Simulation summary

GGA-PBEsol run on AuLaSSe (Amm2), at 1 GPa finished: density of states within about 0.2 eV of the Fermi energy = 0.211 states/eV per atom, avg. Fermi velocity vF = 9.011 10⁵ m/s
r²SCAN run on BiNaS2 (Fdd2, no. 43) finished: energy per atom referenced to the P4/mmm structure = -79.46 meV per atom
LDA run on InTlClBr (P4mm, no. 99), uniaxial strain ∥ [001]: +1% finished: electron band mass = 0.15 m_0
GGA-PBEsol run on PdNi6AuIn4 (Pmm2) finished: calculated E_gap = 0.00 eV
GGA-PBE run on ZrGeO4 (P2/c, no. 13) finished: volume = 12.7 Å^3/atom [experimental value: ZrGeO4 (I41/a): volume 10.41 Å³/atom (diffraction)]
GGA-PBE run on Pb3Ga (P63/mmc, no. 194) finished: density of states within about 0.2 eV of the Fermi energy = 0.562 states/eV per atom
PET-OMat-S (machine-learned potential) run on ThPtPb (P-62m) finished: formation enthalpy = -0.77 eV atom⁻¹
SevenNet-l3i5 (machine-learned potential) run on sillimanite (Al2SiO5) (Pnma, no. 62) finished: formation enthalpy = -2.94 eV atom⁻¹ [experimental value: formation enthalpy -2587.8 kJ/mol (sillimanite, 298 K)]
GGA-PBEsol run on AlGaInSb3 (P1, no. 1), Imm2 ordered phase finished: volume = 30.7 Å^3/atom
GGA-PBEsol run on SbAsTa2O8 (P1, no. 1) finished: volume = 13.0 Å^3/atom
revPBE+D3(BJ) run on Ga2AsSb (R3m), on the lattice of In2AsSb (remark: doubtful) finished: density of states within about 0.2 eV of the Fermi energy = 0.063 states/eV per atom
r²SCAN run on WTaCSi (R3m) finished: calculated density = 12.40 g cm⁻³, average distance from each atom to its closest neighbor = 2.272 Å, a-axis length = 3.105 Å, c-axis length = 19.47 Å, average nearest-neighbor distance at the 3-coordinate Ta site = 2.169 Å